Calculated properties

rVV10 predicts that CoCdH<sub>3</sub> (space group Cmcm, No. 63) (under 4 GPa) has an average volume per atom of 8 Å3/atom.

PBE+D3(BJ) predicts that AlB<sub>7</sub>N<sub>6</sub>P<sub>2</sub> (space group Pm, No. 6) (under 1.5 GPa) has an average volume per atom of 11 Å3/atom.

PET-OMat-S (machine-learned potential) predicts that W3Mo5N8 (space group C2/m) (-1% uniaxial strain along [001]) has an average volume per atom of 10 Å3/atom.

As measured, ZnIn2S4 (Fd-3m) has a volume of 21.21 Å³/atom (diffraction). PBEsol gives cubic ZnIn<sub>2</sub>S<sub>4</sub> an average volume per atom of 21 Å3/atom.

PBE gives GaAl<sub>4</sub>Sb<sub>5</sub> (space group Cm, No. 8) ((100) plane strained biaxially by +1.2%) an average volume per atom of 31 Å3/atom.

SevenNet-l3i5+D3(BJ) (machine-learned potential) gives HfTiSi2N4O2 (space group P1) an average volume per atom of 13 Å3/atom.

PBEsol+D3(BJ) predicts that Ca<sub>3</sub>CTe (space group Pm-3m, No. 221) has an average volume per atom of 23 Å3/atom.

PBE predicts that SiGe (space group R-3m, No. 166) has an average volume per atom of 22 Å3/atom.

PET-OMAD-S (machine-learned potential) gives TiVMoN<sub>3</sub> (space group P3m1, No. 156) (under 3 GPa) an average volume per atom of 9 Å3/atom.

PBE predicts that CdZnS<sub>2</sub> (space group P3m1, No. 156) (under 6 GPa) has an average volume per atom of 21 Å3/atom.

Measurements on ZrV2 (Fd-3m) find a volume of 17.15 Å³/atom (diffraction). PBEsol predicts that ZrV<sub>2</sub> (space group I4/mmm, No. 139) has an average volume per atom of 16 Å3/atom.

PBEsol predicts that Y<sub>3</sub>GeF<sub>5</sub> (space group P-62m, No. 189) has an average volume per atom of 17 Å3/atom.

PET-OMat-S (machine-learned potential) predicts that Mg<sub>2</sub>TiO<sub>4</sub> (space group P4<sub>1</sub>22, No. 91) ((001) plane strained biaxially by -4.5%) has an average volume per atom of 11 Å3/atom.

PBE+D3(BJ) predicts that AlBNP (space group P-6m2, No. 187) has an average volume per atom of 14 Å3/atom.

In experiments on unstrained VAsO5 (P21/c), the volume is 11.92 Å³/atom (298 K, diffraction). MACE-MPA-0+D3(BJ) (machine-learned potential) predicts that VAsO5 (space group P-1) (+1% biaxial strain in the (001) plane) has an average volume per atom of 16 Å3/atom.

PBE gives MoCu<sub>3</sub> (space group P-6m2, No. 187) an average volume per atom of 13 Å3/atom.